Calculated properties

Compound & Space group & System & Functional & Remark & Result & observed \\
\hline
HfSnS2Se2 & - & sheet, -1.6% biaxial strain in its plane & DFT (PBE) & - & density of states within about 0.2 eV of the Fermi level 0.146 states/eV per atom; energy relative to the unstrained cell 5.174 meV/atom; mean in-plane stress, positive in tension -1.269 N/m & - \\
vacancy-ordered double perovskite Cs2PtCl6 & Fm-3m & +1.5% biaxial strain in the (001) plane, other dimensions held & DFT (PBEsol) & doubtful & hole mass (harmonic mean over directions) 3.311 m_e & - \\
fluorite-type HgF$_{2}$ & - & at 2.5 GPa & PBE+D3(BJ) & - & lowest optical phonon at the zone centre (negative if imaginary) 198.7 cm⁻¹; birefringence (extraordinary less ordinary index) 0.000 & - \\
LiBeBi & P4/nmm & - & WC & doubtful & lowest optical phonon at the zone centre (negative if imaginary) 15.21 cm⁻¹ & - \\
Ca$_{2}$NH & P$\bar{3}$m1 & -3% uniaxial strain along [0001], other dimensions held & DFT (PBEsol) & - & calculated band gap 1.5 eV & - \\
AgAuRe$_{2}$O$_{8}$ & I$\bar{4}$ & - & DFT (PBEsol) & doubtful & hole mass (harmonic mean over directions) 2.229 m_e & - \\
Ge$_{7}$SeTe$_{6}$ & R3 & -2.4% biaxial strain in the (0001) plane & DFT (PBEsol) & - & volume 25 Å³/atom & - \\
W$_{2}$MoReS$_{8}$ & Pmm2 & +0.75% biaxial strain in the (010) plane & PBE+D3(BJ) & - & volume 17 Å³/atom & - \\
Ti4AlInN2 & P-6m2 & - & DFT (r2SCAN) & - & lattice constant a 3.028 Å; lattice constant c 13.83 Å; density 5.465 g/cm³; mean distance to the nearest neighbour 2.290 Å & - \\
HfNbN$_{2}$ & P4/mmm & - & LAK & - & density of states within about 0.2 eV of the Fermi level 0.416 states/eV per atom; mean Fermi velocity 8.701 10⁵ m/s & - \\
GeZn$_{6}$O$_{7}$ & C2/m & - & DFT (r2SCAN) & doubtful: it includes the strain energy of another functional's geometry & formation energy -1.3 eV/atom & - \\
Dy$_{4}$Fe$_{13}$B$_{4}$ & Cmmm & - & DFT (PBE) & - & formation energy 0.0 eV/atom & - \\
SiC & P6$_{3}$/mmc & - & PBEsol+D3(BJ) & doubtful: it includes the strain energy of another functional's geometry & energy relative to the R3m structure 647.6 meV/atom & - \\
NaCs3BrICl2 & P4/mmm & - & PET-OMat-S (machine-learned potential) & - & lowest optical phonon at the zone centre (negative if imaginary) -107.7 cm⁻¹ & - \\
VNb$_{2}$TaO$_{8}$ & P2/m & +2% uniaxial strain along [100], other dimensions held & DFT (PBE) & - & uniaxial stress, positive in tension 3.963 GPa & - \\
TaMnB$_{4}$ & R3m & - & MACE-MPA-0 (machine-learned potential) & without LO-TO splitting & highest zone-center phonon frequency 925 cm-1 & - \\
TaCrP$_{8}$ & C2 & +2% biaxial strain in the (001) plane, other dimensions held & RPBE & - & density of states within about 0.2 eV of the Fermi level 0.268 states/eV per atom & - \\
ZrWC2 & P-6m2 & +1% biaxial strain in the (0001) plane & revPBE & - & calculated band gap 0.0 eV & - \\
Ag$_{2}$CO$_{3}$ & P2$_{1}$/m & +1.2% shear strain between [100] and [010] & DFT (PBE) & - & mean distance to the nearest neighbour 1.604 Å; shortest distance from O to its first shell of neighbours 1.295 Å; longest distance from O to its first shell of neighbours 1.313 Å & - \\
FeCoNi & P3m1 & +1% uniaxial strain along [0001] & DFT (PBEsol) & - & net magnetic moment 1.6 μB/atom & unstrained Fe0.3333Co0.3333Ni0.3333 (alloy, Fm-3m): saturation moment per atom = 1.7 μB (5 K, SQUID magnetometry) \\
In$_{3}$GaN$_{3}$As & Amm2 & - & DFT (PBE) & - & volume 18 Å³/atom & - \\
Co$_{2}$Ag$_{3}$Cu$_{11}$ & P3m1 & -0.8% uniaxial strain along [0001] & EAM (force field) & - & energy relative to the unstrained cell 0.432 meV/atom; uniaxial stress, positive in tension -1.335 GPa & - \\
PbSnF$_{4}$ & C222$_{1}$ & -1% biaxial strain in the (010) plane & DFT (r2SCAN) & - & lattice constant a 7.039 Å; lattice constant b 7.245 Å; lattice constant c 8.102 Å; density 6.461 g/cm³; mean distance to the nearest neighbour 2.198 Å; shortest distance from Sn to its first shell of neighbours 2.113 Å & unstrained PbSnF4 (tetragonal, P4/nmm): density = 6.57 g/cm³ (X-ray density) \\
ZrPtS$_{4}$ & - & 2D sheet, +1% uniaxial strain in its plane, at right angles to a shortest lattice vector & DFT-LDA & - & calculated band gap 0.7 eV & - \\